MnPtNi2 (P4/mmm)
functional: WC
density of states within about 0.2 eV of the Fermi energy: 1.100 states/eV per atom
⟨vF⟩: 2.674 10⁵ m/s
spin polarisation of the electronic states near the Fermi level: 19.59 %
largest single-site spin moment (m_max): 3.164 μB
MCA energy (positive for easy-axis anisotropy): 0.578 meV per atom
magnetocrystalline anisotropy energy density (positive for an easy axis): 7.658 MJ/m³

Ge₃STe₂ (#8)
functional: optB88-vdW
remark: doubtful
reciprocal of the direction-averaged inverse hole effective mass: 0.311 m_e

SnTiS₂Se₂ (#8), -0.8% uniaxial deformation along [010]
functional: r2SCAN+D3(BJ)
first-shell Sn bond distance (max.): 2.699 Å
mean ε_trans: 0.239 %

Y2Al3InN6 (P1)
functional: r²SCAN
me*: 0.32 m_e

AlIn₅Sb₆ (#156)
functional: PET-OMAD-S (machine-learned potential)
volume per atom: 34 Å3/atom

Sc₂Ba₂O₅ (#55), P = 8 GPa
functional: r²SCAN
median photon energy hν for optical transitions: 8.967 eV

C10H24N2NiO6 (C2)
functional: r2SCAN+rVV10
remark: doubtful: two programs disagree under rVV10
cell parameter along the b axis: 6.369 Å
measured: a = 9.85, b = 6.428, c = 13.097 Å (single crystal, 150 K, single-crystal X-ray diffraction, on the paper's own axes)

CoB (#141)
functional: HISS
density of states within about 0.2 eV of the Fermi energy: 0.205 states/eV per atom